MACE-MPA-0 (machine-learned potential) run on tetragonal AgIr (P4/mmm, no. 123) finished: cell volume per atom = 16.0 Å3/atom
PBE run on orthorhombic Zr3CN2 (Immm, no. 71) finished: cell volume per atom = 12.5 Å3/atom
Stillinger-Weber (force field) run on trigonal HgZn3S4 (P3m1, no. 156) finished: cell volume per atom = 21.1 Å3/atom
PBE run on monoclinic In2AlGaP3As (Pm, no. 6) finished: cell volume per atom = 24.3 Å3/atom
PET-OMAD-S (machine-learned potential) run on orthorhombic Mg3ZnSe2S2 (Cmmm, no. 65) finished: cell volume per atom = 18.5 Å3/atom
PET-OMat-S (machine-learned potential) run on orthorhombic SnGe5 (Imm2, no. 44) finished: cell volume per atom = 25.9 Å3/atom
SevenNet-l3i5 (machine-learned potential) run on brookite titanium dioxide finished: cell volume per atom = 11.0 Å3/atom [expt.: volume = 10.72 Å³/atom (diffraction)]
rev-vdW-DF2 run on α-chromium finished: cell volume per atom = 11.2 Å3/atom [expt.: volume = 11.99 Å³/atom (diffraction)]